Computed values

According to r2SCAN meta-GGA, intermetallic AgCd [Pmma] has a mean atomic volume of 18.7 Å^3/atom. Measurements on AgCd (Pm-3m) find a volume of 18.46 Å³/atom (diffraction). At the r²SCAN+U level, SrMn2OF4 [I4_1/a] shows a density of 4.34 g/cm³ and an E_compound − E_competing phases of 110 meV atom⁻¹.